As measured, unstrained Si (phase not stated) has a band gap of 1.12 eV (near room temperature). According to HSE03, R8 Si in R-3 (-2% biaxial strain in the (0001) plane) has a computed band gap of 0.00 eV.
At the PBE level, Pt₃Zn₃SnSb in Pmm2 (ε_biax = +0.75% in the (100) plane) shows a volume of 17.5 Å³/atom.
At the PBEsol level, Cu3In4 in I4/mmm (-1.5% biaxial strain in the (100) plane) shows a volume of 18.6 Å³/atom.
According to SevenNet-l3i5 (machine-learned potential), WGeSi in Amm2 (+2% uniaxial strain parallel to [010]) has an energy relative to the unstrained cell of 5.231 meV/atom and a uniaxial stress, positive in tension of 5.704 GPa.
At the LDA level, ordered Cd₀.₅Zn₀.₅Se₀.₅Te₀.₅ in Pmm2 (ε_biax = -2% in the (001) plane) shows an energy relative to the unstrained cell of 4.388 meV/atom and a mean in-plane stress, positive in tension of -1.284 GPa.
In the lab, unstrained LaCl3 (hexagonal, P63/m) shows an electronic permittivity of 3.71 (single crystal, in the basal plane, IR reststrahlen reflection fit) and a refractive index of 1.9. According to PBE, hexagonal lanthanum(III) chloride (-2.4% (0001) biaxial strain, out-of-plane dimension fixed) has a lowest optical phonon at the zone centre (negative if imaginary) of 81.02 cm⁻¹, a mean electronic relative permittivity of 3.863, a long-wavelength refractive index (mean over directions) of 1.966 and a birefringence (extraordinary less ordinary index) of 0.084.
At the PBEsol level, MgCdHgSe₃ in P3m1 shows a lowest optical phonon at the zone centre (negative if imaginary) of 23.34 cm⁻¹.
Measurements on PbHfO3 (orthorhombic perovskite, Pbam) find a bulk modulus of 142 GPa. According to optB88-vdW, cubic lead hafnium oxide has a bulk modulus of 174 GPa.
In experiments on unstrained In2O3 (rhombohedral, R-3c), the density is 7.31 g/cm³ (calculated from the unit cell). In experiments on unstrained In2O3 (α, corundum, R-3c), a = 5.487, c = 14.51 Å. At the PBE level, corundum-type indium sesquioxide in R3̄c (ε_biax = +1% in the (0001) plane) shows a lattice constant a of 5.636 Å, a lattice constant c of 14.62 Å, a density of 6.875 g/cm³, a mean distance to the nearest neighbour of 2.169 Å, a shortest distance from O to its first shell of neighbours of 2.169 Å and a longest distance from O to its first shell of neighbours of 2.298 Å.
At the PET-OMAD-S (machine-learned potential) level, PbCdSe₂ in P3m1 shows an elastic constant C11 of 47.38 GPa, an elastic constant C12 of 28.79 GPa, an elastic constant C13 of 30.68 GPa, an elastic constant C33 of 60.46 GPa and an elastic constant C44 of -15.67 GPa.
As measured, ZnSe0.5Te0.5 (alloy, F-43m) has a band gap of 2.3 eV. At the HSEsol level, ordered ZnSe₀.₅Te₀.₅ in P4̄m2 shows a computed band gap of 1.87 eV.
According to PET-OMat-S (machine-learned potential), Pd₃Nb₂S₈ in Pbam (remark: without LO-TO splitting) has a top optical phonon of 378 cm-1.
According to r2SCAN, ordered NbAs₀.₂₅P₀.₇₅ in Pmm2 (+2% (001) biaxial strain, out-of-plane dimension fixed) has a mean distance to the nearest neighbour of 2.577 Å, a shortest distance from Nb to its first shell of neighbours of 2.556 Å and a longest distance from Nb to its first shell of neighbours of 2.648 Å.
Measurements on unstrained SiC (3C, F-43m) find a smallest direct gap of 5.8 eV (X5v-X1c critical point transition, assigned with band calculation, reflectivity). At the PBE0@PBE level, 6H-carborundum in P6₃mc (ε_biax = +1.2% in the (112̄0) plane) shows a computed smallest direct gap of 4.758 eV.
According to PBE, TiRu in P4/nmm has a density of states within about 0.2 eV of the Fermi level of 0.817 states/eV per atom and a mean Fermi velocity of 3.258 10⁵ m/s.
According to rev-vdW-DF2, TlSbPF in R3m (-0.75% uniaxial strain parallel to [11̄00]) has a lattice constant a of 3.843 Å, a lattice constant c of 22.23 Å, a density of 6.561 g/cm³, a mean distance to the nearest neighbour of 2.599 Å, a shortest distance from F to its first shell of neighbours of 2.574 Å and a longest distance from F to its first shell of neighbours of 2.576 Å.
In the lab, unstrained ThO2 (Fm-3m) shows an electronic permittivity of 4.7 (295 K, infrared ellipsometry). In the lab, unstrained ThO2 (thorianite, Fm-3m) shows a refractive index of 2.2 (at 589 nm). According to PBEsol+D3(BJ)-ATM, ThO2 in Fm-3m (+1% biaxial strain in the (001) plane) has a lowest optical phonon at the zone centre (negative if imaginary) of 279.7 cm⁻¹, a mean electronic relative permittivity of 4.906, a long-wavelength refractive index (mean over directions) of 2.215 and a birefringence (extraordinary less ordinary index) of -0.018.
At the PBE level, LiCo₃C in Pm3̄m (ferromagnetic order) shows an energy of formation of 0.05 eV/atom.
When ReSSe (alloy, P-1) is measured, the optical gap is 1.39 eV (exciton peak in optical absorption). According to optB88-vdW, ReSSe in P3m1 has a computed band gap of 0.00 eV.
According to r2SCAN, ordered Ge₁.₅Si₁.₅N₄ in P6̄ has a mean electronic relative permittivity of 4.394, a long-wavelength refractive index (mean over directions) of 2.096 and a birefringence (extraordinary less ordinary index) of 0.021.
According to HSEsol, a sheet of CaZnBr₄ has an electron affinity of 3.52 eV.
At the EAM (force field) level, CuAl₃ in C2/m shows a volume of 14.1 Å³/atom.
According to PBE, Fe₂CoNi in P6̄m2 has a net moment of 1.58 μB/atom.
At the r2SCAN level, LaSc₂S₄Br in P4/mmm shows a hole mass (harmonic mean over directions) of 0.624 m_e, a shear modulus (Hill average) of 16.81 GPa, a Young's modulus (Hill average) of 45.91 GPa, an elastic constant C11 of 92.88 GPa and an elastic constant C12 of 60.29 GPa.